Simulation summary

When v_{O}^{×} (site 4 of 4) in CdO6Sn5 (space group Pmm2, No. 25) (pure-element reservoirs, 24-atom supercell) is calculated with MACE-MPA-0 (machine-learned potential) (remark: doubtful: it includes the strain energy of another functional's geometry), the formation enthalpy is 2.68 eV. When the (10-10) surface plane of GaSn (space group P6_3/mmc, No. 194) (thickness t = 11.5 Å) is calculated with LDA, the vacuum work function is 4.22 eV. We ran PBEsol on a (010) film of PbCO3 (about 8 Å thick) and found that its conduction band minimum below the vacuum level is 3.31 eV. Experimentally, BaO (Fm-3m) has a formation enthalpy of -553.5 kJ/mol (NaCl type, 298 K). When rock-salt BaO (space group Fm-3m) is calculated with r²SCAN+D3(BJ) (remark: doubtful: it includes the strain energy of another functional's geometry), the E_form is -2.76 eV atom⁻¹. We ran r²SCAN on In4NSb3 (space group P-43m, No. 215) and found that its average DOS within approximately ±0.4 eV of the Fermi level is 0.360 states/eV per atom. We ran r²SCAN on a (100) film of NbWSi4 (about 8 Å thick ({001} on the underlying tetragonal axes)) and found that its average DOS within approximately ±0.2 eV of the Fermi level is 0.523 states/eV per atom. We ran PBE on NPY2 (space group P4/mmm, No. 123) and found that its ρ is 4.874 g/cm^3, its mean nearest-neighbour distance is 2.661 angstrom, its N–neighbour distance averaged over the 6 closest atoms is 2.667 angstrom and its P–neighbour distance averaged over the 6 closest atoms is 2.667 angstrom. We ran r²SCAN on the (001) surface plane of B4Fe2Mo (space group Immm, No. 71) (thickness t = 6.2 Å) and found that its magnetic moment per atom is 0.58 Bohr magnetons per atom. We ran PBE on a neutral Mo vacancy (site 2 of 2) in WMo3N4 (space group P-3m1) (32-atom cell, from the pure elements) and found that its formation enthalpy is -0.12 eV. When WGeSi (space group I4mm) is calculated with WC, the average DOS within approximately ±0.4 eV of the Fermi level is 0.196 states/eV per atom. As measured, Ba2O6TiZr (alloy, Pm-3m) has a band gap of 3.3 eV (diffuse reflectance). When Ba2O6TiZr (space group P4mm, No. 99) is calculated with AM05, the computed band gap Eg is 2.41 eV. When the (010) surface plane of CGe2Sn2 (space group Cm, No. 8) (thickness t = 3.9 Å) is calculated with r²SCAN, the E_vac − E_VBM is 4.69 eV. We ran PBEsol on O_{N} (next to 1 Mg and 3 Sn) in MgN2Sn (space group P3m1, No. 156) (x_O = 25%) and found that its lattice parameter along the a axis is 3.497 angstrom, its lattice parameter c is 5.464 angstrom, its average distance from the dopant site to its 4 nearest neighbors is 2.162 angstrom and its relative change in mean atomic volume is 3.058 %. We ran PBEsol on Al substituting for Zn in MgZnO2 (space group P3m1) (1 in 9) (remark: doubtful) and found that its substitution energy E_sub is -2.56 eV. In the lab, O3W (monoclinic, P21/c) shows a band gap of 2.8 eV. We ran PBEsol0 on ReO3-type O3W and found that its computed band gap Eg is 2.30 eV. When the (010) surface plane of AgAuNb2Sc2 (space group Cm, No. 8) (thickness t = 6.1 Å) is calculated with PET-OMat-S (machine-learned potential), the E_surf is 1.37 J/m^2. When a two-dimensional crystal of BiLaOSSe is calculated with LDA (remark: doubtful: it includes the strain energy of another functional's geometry), the mixing energy relative to isostructural LaOBiS2 and LaOBiSe2 sheets is -16.66 meV per atom. When AsGa2N (space group R3m, No. 160) is calculated with PBEsol (remark: doubtful), the average Fermi velocity is 4.491 10⁵ m/s. We ran PET-OMat-S (machine-learned potential) on the (001) surface plane of BrMoS (space group F-43m, No. 216) (thickness t = 5.0 Å) and found that its E_surf is 0.24 J/m^2. We ran PBE on Al_{In}^{×} (site 2 of 3) in ordered Al0.5In1.5O3 (space group R3, No. 146) (40 atoms per supercell) and found that its computed largest energy gap near the Fermi level is 1.629 eV and its computed energy of the lowest unoccupied state relative to the highest occupied state is 1.629 eV. When the (11-20) surface of ScInN2 (space group R-3m) (9.9 Å film) is calculated with HSEsol, the conduction band minimum below the vacuum level is 3.63 eV. When Zn_{Cr} in Cl2CrInO2 (space group Pmm2, No. 25) (1 in every 4 substituted) is calculated with LDA, the total spin magnetic moment of the cell is 8 Bohr magnetons and the largest single-site spin moment (m_max) is 2.842 Bohr magnetons. When Al_{Zn} in ordered Mg0.6Zn0.4O (space group R-3m, No. 166) (1 in every 14 substituted) is calculated with PBE (remark: doubtful: it includes the strain energy of another functional's geometry), the substitution energy E_sub is -2.06 eV. We ran PBE+D3(BJ) on IrAsI (space group P3m1) and found that its elastic constant C13 is 39.54 GPa, its elastic constant C33 is 68.75 GPa, its elastic constant C44 is 21.01 GPa and its Voigt-Reuss-Hill Poisson ratio ν_VRH is 0.305. We ran HSE06 on Cd_{Mg} (next to 3 S and 1 Se) in ordered MgS0.5Se0.5 (space group R3m, No. 160) (1 in every 14 substituted) and found that its computed largest energy gap near the Fermi level is 3.591 eV and its computed energy of the lowest unoccupied state relative to the highest occupied state is 3.591 eV. We ran HSE06@PBE on C2Cs2Pt (space group P-3m1, No. 164) and found that its computed band gap Eg is 2.17 eV. When Mg_{Y} in In2N4ScY (space group Pmmm, No. 47) (1 in every 4 substituted) is calculated with PBEsol, the substitution energy E_sub is 2.79 eV. Experiment gives MgO (Fm-3m) an ionisation energy of 9.1 eV (UPS). When the (001) surface of MgO (space group Fm-3m) (8.3 Å film) is calculated with HSE06@PBE, the E_vac − E_VBM is 6.48 eV. When the (11-20) surface of ZnSiN2 (space group R-3m) (8.5 Å film) is calculated with HSE06@PBE, the computed smallest direct gap is 2.476 eV. When ordered In0.25Al0.75P (space group Cm, No. 8) is calculated with WC, the electron effective mass m* is 0.40 m_e. When the (11-20) surface plane of AsGa3P2 (space group P3m1, No. 156) (thickness t = 7.8 Å) is calculated with PET-OMat-S+D3(BJ) (machine-learned potential), the E_surf is 0.93 J/m^2. We ran r²SCAN+D3(BJ) on v_{S}^{×} (next to 3 Ti) in MoS4Ti (space group P-6m2, No. 187) (pure-element reservoirs, 24-atom supercell) and found that its formation enthalpy is 1.66 eV.